First-principles data

Task: estimate the r²SCAN result for CaZnAsH (P3m1) (remark: without LO-TO splitting).
Answer: highest-frequency Γ mode without LO–TO splitting 1319 cm^-1

Q: What does r²SCAN give for IrTeTh (Imm2, No. 44)?
A: The volume is 24 Å³ per atom.

Task: estimate the GGA-PBEsol result for Ho2O6TiZn (P21/m, No. 11).
Answer: total (electronic + ionic) dielectric constant 38

Task: estimate the r2SCAN, for one domain at 0 K result for BrCl2Li2Na (Cmc21, No. 36).
Answer: absolute value of the piezoelectric charge constant d33 along the c axis 38.8 pC/N

Q: What does GGA-PBEsol give for KSe4Th (Cmmm, No. 65)?
A: The volume is 30 Å³ per atom.

Q: What does r²SCAN give for NO4PW (P4mm, No. 99)?
A: The density ρ is 5.76 g/cc and the cohesive energy is 5.82 eV per atom.

Q: What does optB86b-vdW give for Cd5I2Te4 (Cm, No. 8)?
A: The volume is 37 Å³ per atom.

Task: estimate the r2SCAN+rVV10 result for Rb2Sn2O3 (R-3m).
Answer: volume 23 Å³ per atom
In the lab, it shows a volume of 23.07 Å³/atom (diffraction).

Q: What does r²SCAN give for rock salt OSr?
A: The high-frequency dielectric constant ε∞ is 3.52, the lowest zone-centre optical mode frequency is 214 cm^-1 and the highest zone-centre phonon wavenumber with the longitudinal-optical (LO) correction is 470 cm^-1.
Experimentally, it has an electronic permittivity of 3.31 (NaCl type).

Q: What does a relaxation time of 10 fs in r2SCAN with spin-orbit coupling give for beta-As2Te3 (R-3m, No. 166) (temperature: 600, doping: 20)?
A: The p-type power factor maximised over carrier concentration at 600 K for a 10 fs scattering time is 61.8 μW/(cm K²).

Task: estimate the r²SCAN result for Na2SrZrF8 (I422).
Answer: density ρ 3.82 g/cc and cohesive energy 5.16 eV per atom

Task: estimate the r²SCAN result for antiperovskite CInSc3 (Pm-3m, No. 221).
Answer: net spin moment 0.0 μ_B/atom

Q: What does HSE give for PbFCl-type FISr?
A: The computed electronic band gap is 5.5 eV.

Q: What does r²SCAN give for B2Ir3U (P6/mmm, No. 191) (remark: the magnetic order is undecided)?
A: The largest site-resolved magnetic moment is 2.08 Bohr magnetons, the saturation magnetic polarisation Js is 0.00 T, the spin polarization ratio at the Fermi energy (absolute value) is 0.0 % and the energy by which FM order is favored over the best competing order is -1 meV per magnetic atom.

Task: estimate the PET-OMAD, harmonic (on a structure that the potential relaxed and DFT didn't) result for CsKPd (P63/mmc, No. 194) (element: Cs).
Answer: lowest zone-center optical phonon frequency (MLIP, imaginary shown as negative) -55 cm^-1, highest Γ-point phonon frequency without LO-TO splitting (machine-learning potential) 131 cm^-1, MLIP-predicted frequency of the softest cell-doubling mode (negative for an unstable mode) -44 cm^-1, MLIP minimum phonon frequency ω_min (negative if imaginary, otherwise 0) -55 cm^-1 and upper limit of the phonon spectrum predicted by an ML potential 134 cm^-1

Q: What does PBEsol, for the best-conducting or the mean polarisation give for As2Ru2Y (I4/mmm, No. 139) (wavelength: 633, thickness: 10) (remark: above a zero of ε1 at 2.06 eV that is too damped to count)?
A: The lowest plasmon energy ħω_p (highest-conductivity or averaged polarization) is 19.29 eV.

Q: What does r2SCAN+rVV10 give for BaHf2Se4 (P2/m, No. 10)?
A: The net spin moment is 0.0 μ_B/atom.

Task: estimate the r²SCAN result for AuZn2 (Fd-3m, No. 227).
Answer: formation energy from the elements -0.1 eV per atom

Q: What does HSE give for CuRbS (Cmcm, No. 63)?
A: The computed direct band gap is 2.92 eV, the density ρ is 2.83 g/cc and the formation energy with respect to competing phases is 10 meV per atom.

Task: estimate the an independent-particle absorption spectrum (r2SCAN, shifted to HSE06's gap) result for S2SeSn3 (P21/c, No. 14) (gap: HSE06, wavelength: 1550, thickness: 500).
Answer: computed optical absorption edge minus bandgap 0.34 eV, index of refraction at 1550 nm 3.50 and Δn(1550 nm) 0.135

Task: estimate the HSE result for BaPbTi2O6 (R3m).
Answer: computed electronic band gap 3.7 eV

Task: estimate the r2SCAN+D4 result for Li2S3Ti (C2/m, No. 12).
Answer: formation energy from the elements -1.6 eV per atom

Task: estimate the r²SCAN result for ErO3Sc (R3c, No. 161) (NSP calculation) (remark: 4f levels left out).
Answer: computed electronic band gap 5.2 eV

Task: estimate the r2SCAN, for the best-conducting or the mean polarisation result for SrPt3P (P4/nmm) (remark: above a zero of ε1 at 0.59 eV that is too damped to count).
Answer: lowest plasmon energy ħω_p (highest-conductivity or averaged polarization) 13.89 eV